Computed values

| Compound | Space group | Case | Method | Remark | Result | observed |
|---|---|---|---|---|---|---|
| Rb2TiTeO6 | Fm-3m | - | HSE06 hybrid DFT | - | calculated smallest valence-to-conduction band separation at the same k-point 2.75 eV; calculated band gap in the presence of spin-orbit coupling 2.71 eV | - |
| GeSi7 | P-43m | - | Boltzmann equation in r2SCAN | - | r2SCAN BTE coherent share of κ_lat at room temperature 0.00 %; max-to-min anisotropy ratio of the phonon thermal conductivity at room temperature from r²SCAN BTE calculations 1.00; 300 K lattice thermal conductivity (LTC) in the lowest-κ direction from r2SCAN Boltzmann transport calculations 68.61 W/m·K; mean ratio of phonon line width to phonon frequency at room temperature (DFT-BTE, r2SCAN) 0.30 %; avg. lattice thermal conductivity (LTC) at room temperature with the r2SCAN meta-GGA 68.61 W/m·K | - |
| Hf2N | P4_2/mnm | - | r2SCAN+rVV10 | - | volumetric mass density 13.48 g/cm^3; energy above the convex hull of competing phases 12 meV/atom; cohesive energy Ec 7.46 eV atom⁻¹; D(EF) 0.397 per eV per atom | - |
| ScHf6N | C2/c | - | r2SCAN meta-GGA | - | G-modulus 72 GPa; Young's modulus E 179 GPa | - |
| Mg2SnSiAs4 | I-4 | - | strained cells' stresses (r2SCAN) | - | P-wave modulus (AMSET input) 97 GPa | - |
| Tb6RhCd5 (110) surface | Immm | - | r2SCAN meta-GGA | perhaps lowered by a distortion | surface formation energy 1.06 J/m2 | - |
| Y2Sn3Sb | Amm2 | - | r2SCAN+rVV10 | - | volumetric mass density 6.98 g/cm^3; energy above the convex hull of competing phases 63 meV/atom; cohesive energy Ec 4.40 eV atom⁻¹; D(EF) 0.36 per eV per atom | - |
| Gd2Mo3O12 | C2/c | - | r2SCAN+U+rVV10 | - | atomic volume 13.5 Å³/atom | volume 13.74 Å³/atom (300 K, diffraction) |
| Ti2Si (001) surface | I4/mcm | - | DFT (PBEsol) | - | surface formation energy 2.49 J/m2 | - |
| BeZnSi2P4 | I-42m | temperature: 300 | derived from AMSET without the carriers' screening of phonons (r2SCAN's bands fitted to HSE06's, with spin-orbit coupling), and from the phonons' Boltzmann equation (r2SCAN) | - | peak n-type ZT at 600 K with the lattice thermal conductivity scaled from 300 K 0.0922 | - |
| CaPbZr2O6 | Pmc21 | (111) surface | r2SCAN meta-GGA | - | surface formation energy 1.25 J/m2 | - |
| Co3AuSb12 | R-3 | - | DFT-LDA | - | volumetric mass density 8.12 g/cm^3; energy above the convex hull of competing phases 43 meV/atom; D(EF) 0.47 per eV per atom | - |